Computed values

ScSi (space group Cmcm), (110) surface, outer planes as cut: Sc/Sc/Si/Si at depths of 0.0/1.0/2.1/2.7 Å, axes: 4.0 × 9.9 × 3.7 Å by rev-vdW-DF2 (remark: not checked against measurements) -> work function 3.61 eV
(2 1 1) ruthenium monosilicide surface (space group Pm-3m) by RPBE//rev-vdW-DF2 (remark: not checked against measurements) -> work function 4.47 eV
(2 0 1) PdAl surface (space group P213), outer planes as cut: Al/Al/Pd/Pd at depths of 0.0/0.3/0.5/0.7 Å by optB88-vdW//rev-vdW-DF2 (remark: not checked against measurements) -> work function 4.62 eV
W3Co surface alloy on W(110), confined to the top layer by PBEsol (remark: the added element's arrangement is assumed) -> work function 4.74 eV
NiAl (space group Pm-3m), (210) surface, unreconstructed, vicinal to (110), second lowest-energy edge termination in PBEsol at midway chemical potentials, whose least coordinated atom is Ni with 8 neighbours, with 0.5 fewer Al atoms per period than the crystal and its terraces would have by PBEsol (remark: not checked against measurements) -> work function 4.64 eV; vs observed: NiAl (CsCl structure (B2), Pm-3m): work function = 4.81 eV ((110) face, photoemission low-energy cutoff)
Sn/Co(0001) surface alloy with 0.25 ML Sn in the top layer by r2SCAN+rVV10 (remark: the added element's arrangement is assumed) -> work function 4.46 eV
epitaxial two-monolayer Zn film constrained to the in-plane lattice of its Cu(111) substrate by r2SCAN+rVV10 (remark: the added element's arrangement is assumed) -> work function 4.46 eV
(3 3 2) titanium nitride surface (space group Fm-3m), N-terminated (111) vicinal, no reconstruction, lowest-energy step termination at mid-range μ in PBEsol, lowest CN = 3 (N), N step excess of −0.67 atoms per period over bulk and terrace contributions by r2SCAN+rVV10 on rescaled PBEsol geometries (remark: not checked against measurements) -> work function 5.63 eV; vs observed: TiN (Fm-3m): work function = 4.7 eV
Ni2Si (space group Pnma), (011) surface, outer planes as cut: Ni2/Ni2/Ni2/Si2 at depths of 0.0/0.3/1.2/1.4 Å, axes: 5.0 × 3.7 × 7.0 Å by rev-vdW-DF2 (remark: not checked against measurements) -> work function 5.03 eV; vs observed: Ni2Si (Pnma): work function = 4.9 eV
(3 3 5) nickel disilicide surface, fluorite structure, unreconstructed, vicinal to (111), terraces terminated by a complete Si-Ni-Si trilayer, third most stable edge termination in PBEsol at mid-range chemical potentials, lowest-coordinated atom 4-fold Ni, Si deficit of 1 per period relative to bulk plus terraces by RPBE on rescaled PBEsol geometries (remark: not checked against measurements) -> work function 4.38 eV
aluminum (space group Fm-3m), cleavage fracture on a (111) plane decorated with Sc_Al substitutional defects, 1 Sc per 4 primitive in-plane unit cells (planar density 3.63 × 10¹⁴ cm⁻²), electrically neutral cell, cleaved between layers initially 2.30 Å apart, Sc on the relaxed fracture surface by r²SCAN -> work function (of the face with Sc) 3.85 eV
VSi2 (space group P6222), (11-21) surface, outer planes as cut: VSi2/Si/VSi/VSi2 at depths of 0.0/1.4/1.5/1.8 Å by RPBE//rev-vdW-DF2 (remark: not checked against measurements) -> work function 4.31 eV; vs observed: VSi2 (P6222): work function = 3.2 eV (298 K)